{"compound": "AgRuGa", "space_group": "#47", "method": "HSE06 hybrid DFT", "remark": "without LO-TO splitting", "highest optical phonon frequency at Γ [cm-1]": 308}
{"compound": "ordered VMo0.5W0.5O5", "space_group": "#81", "method": "r2SCAN+D3(BJ)", "remark": "not the ground state; doubtful", "direction-averaged hole mass m_h (harmonic mean) [m_0]": 2.975}
{"compound": "Cs2ZrCl6 (cesium hexachlorozirconate)", "space_group": "#164", "system": "+1.5% [1-100] uniaxial strain, lateral dimensions fixed", "method": "HSE06 hybrid DFT", "calculated minimum direct band gap [eV]": 5.073, "energy relative to the unstrained structure [meV per atom]": 0.505, "uniaxial stress (tension positive) [GPa]": 0.318, "experiment": "Cs2ZrCl6 (Fm-3m): optical gap = 4.77 eV (nanostructure, UV-visible absorption onset)"}
{"compound": "YGaN2", "space_group": "#115", "system": "-0.5% uniaxial strain parallel to [100]", "method": "DFT-LDA", "energy relative to the unstrained structure [meV per atom]": 0.202, "uniaxial stress (tension positive) [GPa]": -0.754}
{"compound": "Ag2CdSiS3Se", "space_group": "#8", "method": "DFT-LDA", "direction-averaged hole mass m_h (harmonic mean) [m_0]": 0.992}
{"compound": "B4AsBi3", "space_group": "#121", "method": "PET-OMAD-S (machine-learned potential)", "average volume per atom [Å³/atom]": 18}
{"compound": "Ba8Ni3Pt", "space_group": "#166", "method": "HSE06 hybrid DFT", "electronic DOS in a window of about ±0.4 eV centered on the Fermi energy [states/eV per atom]": 0.535, "E_mix (ref. Ba2Pt and Ba2Ni, both R-3m) [meV per atom]": 1.565}
{"compound": "Mg3CdAs8", "space_group": "C222", "method": "r2SCAN meta-GGA", "D_calc [g cm⁻³]": 4.438, "mean nearest-neighbour (NN) spacing [Å]": 2.527, "unit-cell edge length a [Å]": 11.22, "unit-cell edge length b [Å]": 11.31, "lattice constant c [Å]": 4.627, "mean bond length at the Cd site for 4-fold coordination [Å]": 2.712}
{"compound": "ordered GeS0.2Se0.6Te0.2", "space_group": "#160", "system": "+1% biaxial (0001) strain at constant perpendicular cell length", "method": "HSEsol", "calculated band gap [eV]": 0.6}
{"compound": "ordered CdS0.625Te0.375", "space_group": "#156", "method": "r2SCAN+D3(BJ)", "average volume per atom [Å³/atom]": 28}
{"compound": "V3Mo2", "space_group": "#139", "system": "same cell size and shape as Ti3Mo2", "method": "HSE12+SOC", "calculated band gap [eV]": 0.0}
{"compound": "TiTaWMo", "space_group": "#47", "method": "PET-MAD-S 1.6 (machine-learned potential)", "softest optical mode frequency at q = 0 (negative if unstable) [cm-1]": 116.0}
{"compound": "KBiTe2", "space_group": "R3m", "system": "at 3 GPa", "method": "GW (G₀W₀@r2SCAN)", "calculated band gap [eV]": 1.8}
{"compound": "SnCl3", "space_group": "#12", "system": "at 6 gigapascals", "method": "r2SCAN+D3(BJ)", "remark": "doubtful: the cells may differ in a second way, such as a distortion that only some of them made, so their differences needn't come from the stated change", "softest optical mode frequency at q = 0 (negative if unstable) [cm-1]": 13.66}
{"compound": "ordered ZnS0.8Te0.2", "space_group": "#44", "method": "r2SCAN meta-GGA", "average volume per atom [Å³/atom]": 21}
{"compound": "BaAsF", "space_group": "#63", "system": "+1% equibiaxial strain in (001)", "method": "r2SCAN meta-GGA", "remark": "doubtful", "electronic DOS in a window of about ±0.2 eV centered on the Fermi energy [states/eV per atom]": 0.165}